GGA-PBE predicts that Ga₃PAsSb (space group P3m1, No. 156) (remark: doubtful) has a G_Hill of 32.60 GPa, an isotropic Young's modulus in the Voigt–Reuss–Hill (VRH) scheme of 82.10 GPa, a C11 of 100.5 GPa, a C12 of 40.45 GPa, a C13 of 26.69 GPa and a C33 of 122.7 GPa.

HSE06@PBE gives Al₂LuLaO₆ (space group P4/mmm, No. 123) (under 10 GPa) a calculated minimum direct band gap of 5.505 eV.

PBE+D3 predicts that Al5As3Sb2 (space group C2) (remark: doubtful: it includes the strain energy of another functional's geometry) has a formation energy per atom of -0.36 eV/atom.

GGA-PBE predicts that elemental iron (space group I4/mmm, No. 139) has a cell volume per atom of 10.9 Å3/atom. In experiments on Fe (Im-3m), the volume is 11.64 Å³/atom (10 K, diffraction).